First-principles data

Formula, Space group, System, Functional, Remark, Result, experiment
scandium aluminum oxide ScAlO3, P6_3/mmc, -, HSE06, -, calculated min. direct gap 4.955 eV, -
InGa7Te2Se6, P3m1, at 6 GPa, HSE06+D3(BJ), -, calculated min. direct gap 0.900 eV, -
ordered Sn2PbS1.5Te1.5, P3m1, -, HSE06, -, calculated min. direct gap 0.363 eV, -
Pb4STe3, P4/mmm, +2% uniaxial strain along [001], HSE06, -, calculated min. direct gap 0.567 eV; E(ε) − E(0) 4.300 meV atom⁻¹; longitudinal stress in uniaxial tension (+) or compression (−) 2.030 GPa, -
C2H8FN4O4P, Cc, -, DD-RSH-CAM, -, calculated min. direct gap 9.659 eV, -
rubidium yttrium indium bromide RbYIn2Br6, R3, lattice fixed to that of RbYIn2Cl6, evGW0@r2SCAN, -, calculated min. direct gap 5.112 eV, -
HfZrO4, Pc, -, HSE06@PBE, -, calculated min. direct gap 6.221 eV, -
ZnCu2Sr2O2Se2, I4/mmm, -, LDA, -, calculated min. direct gap 0.993 eV, "band gap 2.16 eV (powder, diffuse reflectance)"
ordered SnSe0.5Te0.5, Pmn2_1, -, LDA, doubtful: the gap is so narrow that the bands may be crossed or inverted, calculated min. direct gap 0.539 eV, -
ordered Hg0.125Cd0.875S0.75Se0.25, P3m1, -, SOGGA11-X, -, calculated min. direct gap 3.197 eV; optical transition energy (median) 8.385 eV, -
C4H5BrN2O, P-1, at 3 GPa, HISS, -, calculated min. direct gap 5.118 eV, -
barium gallium oxide Ba2Ga2O5, Ima2, lattice fixed to that of Ba2In2O5, HSE06, -, calculated min. direct gap 1.916 eV; optical transition energy (median) 8.639 eV, -
SrO2, I4/mmm, +1% uniaxial strain along [100], PBEsol, -, calculated min. direct gap 2.712 eV, -
Ga3In3AsP5, Pm, -, HSE06, -, calculated min. direct gap 1.720 eV; directional harmonic mean hole mass ⟨1/m_h*⟩⁻¹ 0.266 m₀, -
Al2Zn2N2SO, Pm, -, PBE0-1/3, -, calculated min. direct gap 3.464 eV, -
hafnium tin sulfide HfSn2S6, -, atomically thin sheet, HSE06, -, calculated min. direct gap 2.419 eV, -